r²SCAN+U shifted to the HSE06 gap run on Ba3NiRu2O9 in P63/mmc finished: refractive index at long wavelengths = 2.37, electronic permittivity = 5.61, refractive index at 589 nm = 2.56, birefringence at long wavelengths = 0.122, birefringence at 589 nm = 0.227, onset of direct absorption at 1 per μm = 2.65 eV
r²SCAN+rVV10 shifted to the HSE06 gap run on LiAgAl2Te4 in I-4 finished: refractive index at long wavelengths = 2.57, electronic permittivity = 6.58, refractive index at 589 nm = 2.79, birefringence at long wavelengths = 0.013, birefringence at 589 nm = 0.007, Abbe number = 8.4
r²SCAN+rVV10 shifted to the HSE06 gap run on Ra3PbSe4 in #65 finished: refractive index at long wavelengths = 2.46, electronic permittivity = 6.04, refractive index at 589 nm = 2.68, birefringence at long wavelengths = 0.037, birefringence at 589 nm = 0.063, Abbe number = 7.7
r²SCAN+U+rVV10 shifted to the HSE06 gap run on RbPuTiBr6 in Cc finished: refractive index at long wavelengths = 1.84, electronic permittivity = 3.37, refractive index at 589 nm = 1.67, birefringence at long wavelengths = 0.128, birefringence at 589 nm = 0.248, onset of direct absorption at 1 per μm = 1.67 eV
r²SCAN+U shifted to the HSE06 gap run on Ba2UVO6 in #166 finished: refractive index at long wavelengths = 2.14, electronic permittivity = 4.56, refractive index at 589 nm = 2.22, onset of direct absorption at 1 per μm = 2.81 eV, calculated onset above band gap = 0.53 eV, onset of direct absorption at 10 per μm = 3.52 eV
r²SCAN+rVV10 shifted to the HSE06 gap run on Cs4BeH6 in #8 finished: refractive index at long wavelengths = 1.70, electronic permittivity = 2.90, refractive index at 589 nm = 1.75, birefringence at long wavelengths = 0.014, birefringence at 589 nm = 0.019, Abbe number = 20
r²SCAN+rVV10 shifted to the HSE06 gap run on Tl3ErBr6 in C2 finished: refractive index at long wavelengths = 1.99, electronic permittivity = 3.97, refractive index at 589 nm = 2.07, birefringence at long wavelengths = 0.079, birefringence at 589 nm = 0.092, Abbe number = 19
r²SCAN+U shifted to the HSE06 gap run on LiCuNiF6 in #102 finished: refractive index at long wavelengths = 1.83, electronic permittivity = 3.36, refractive index at 589 nm = 2.06, birefringence at long wavelengths = 0.017, birefringence at 589 nm = 0.094, onset of direct absorption at 1 per μm = 2.63 eV
r²SCAN+rVV10 shifted to the HSE06 gap run on C11H14ClN3O3S in #2 finished: refractive index at long wavelengths = 1.90, electronic permittivity = 3.61, refractive index at 589 nm = 2.04, birefringence at long wavelengths = 0.622, birefringence at 589 nm = 0.869, onset of direct absorption at 1 per μm = 2.75 eV
r²SCAN shifted to the HSE06 gap run on kesterite-type CZGeSe finished: refractive index at long wavelengths = 3.09, electronic permittivity = 9.53, refractive index at 589 nm = 4.03, birefringence at long wavelengths = 0.002, birefringence at 589 nm = 0.419, onset of direct absorption at 1 per μm = 1.12 eV
r²SCAN shifted to the HSE06 gap run on CuTiO3 (copper(II) titanate) in #2 finished: refractive index at long wavelengths = 2.25, electronic permittivity = 5.05, refractive index at 589 nm = 2.33, birefringence at long wavelengths = 0.265, birefringence at 589 nm = 0.302, Abbe number = 20
r²SCAN shifted to the HSE06 gap run on NaSr3IrO6 in #167 finished: refractive index at long wavelengths = 2.42, electronic permittivity = 5.84, refractive index at 589 nm = 1.52, birefringence at long wavelengths = 0.184, birefringence at 589 nm = 1.056, onset of direct absorption at 1 per μm = 1.41 eV
r²SCAN shifted to the HSE06 gap run on LiSr2IO6 in Fm-3m finished: refractive index at long wavelengths = 1.83, electronic permittivity = 3.36, refractive index at 589 nm = 1.86, Abbe number = 52, onset of direct absorption at 1 per μm = 5.51 eV, calculated onset above band gap = 1.01 eV
r²SCAN+rVV10 shifted to the HSE06 gap run on WS2 (tungsten(IV) sulfide) in #187 finished: refractive index at long wavelengths = 3.24, electronic permittivity = 10.5, refractive index at 589 nm = 3.78, birefringence at long wavelengths = 0.715, birefringence at 589 nm = 1.246, onset of direct absorption at 1 per μm = 2.27 eV [expt.: WS2 (3R, R3m): electronic permittivity 6.8 (along c, from reflectance at 0.83 um, at liquid-nitrogen temperature); WS2 (P63/mmc): size of the birefringence 1.31 (roughly, optically negative, for light of 1,550 nm, by spectroscopic ellipsometry, on exfoliated multilayer flakes); WS2 (layered, uniaxial, P63/mmc): refractive index 2.44 (at 1550 nm, along c, spectroscopic ellipsometry)]
r²SCAN shifted to the HSE06 gap run on Rb2KAsO4 in #121 finished: refractive index at long wavelengths = 1.58, electronic permittivity = 2.50, refractive index at 589 nm = 1.60, birefringence at long wavelengths = 0.001, birefringence at 589 nm = 0.002, Abbe number = 49
r²SCAN shifted to the HSE06 gap run on NaY(CN2)2 in #60 finished: refractive index at long wavelengths = 1.88, electronic permittivity = 3.52, refractive index at 589 nm = 1.92, birefringence at long wavelengths = 0.600, birefringence at 589 nm = 0.656, Abbe number = 26
r²SCAN+rVV10 shifted to the HSE06 gap run on KTlBr4 in #52 finished: refractive index at long wavelengths = 1.94, electronic permittivity = 3.77, refractive index at 589 nm = 2.06, birefringence at long wavelengths = 0.012, birefringence at 589 nm = 0.039, Abbe number = 8.2
r²SCAN shifted to the HSE06 gap run on BaInSiH in #156 finished: refractive index at long wavelengths = 3.55, electronic permittivity = 12.6, refractive index at 589 nm = 4.36, birefringence at long wavelengths = 0.482, birefringence at 589 nm = 0.966, onset of direct absorption at 1 per μm = 1.43 eV
r²SCAN+rVV10 shifted to the HSE06 gap run on RbKVSeS2 in #12 finished: refractive index at long wavelengths = 2.14, electronic permittivity = 4.59, refractive index at 589 nm = 2.37, birefringence at long wavelengths = 0.316, birefringence at 589 nm = 0.529, onset of direct absorption at 1 per μm = 2.15 eV
r²SCAN shifted to the HSE06 gap run on BaSi(BO3)2 in #148 finished: refractive index at long wavelengths = 1.70, electronic permittivity = 2.90, refractive index at 589 nm = 1.72, birefringence at long wavelengths = 0.041, birefringence at 589 nm = 0.043, Abbe number = 74
r²SCAN+rVV10 shifted to the HSE06 gap run on Rb5HCl4 in #71 finished: refractive index at long wavelengths = 1.56, electronic permittivity = 2.42, refractive index at 589 nm = 1.58, birefringence at long wavelengths = 0.003, birefringence at 589 nm = 0.005, Abbe number = 36
r²SCAN+rVV10 shifted to the HSE06 gap run on Na2USe4 in #65 finished: refractive index at long wavelengths = 2.54, electronic permittivity = 6.44, refractive index at 589 nm = 2.68, birefringence at long wavelengths = 0.552, birefringence at 589 nm = 1.016, onset of direct absorption at 1 per μm = 1.60 eV
r²SCAN shifted to the HSE06 gap run on Na3NpHf2N6 in C2/m finished: refractive index at long wavelengths = 2.62, electronic permittivity = 6.88, refractive index at 589 nm = 3.02, birefringence at long wavelengths = 0.567, birefringence at 589 nm = 0.556, onset of direct absorption at 1 per μm = 2.11 eV
r²SCAN+rVV10 shifted to the HSE06 gap run on LaAg2Cl5 in #15 finished: refractive index at long wavelengths = 1.88, electronic permittivity = 3.52, refractive index at 589 nm = 1.92, birefringence at long wavelengths = 0.050, birefringence at 589 nm = 0.056, Abbe number = 30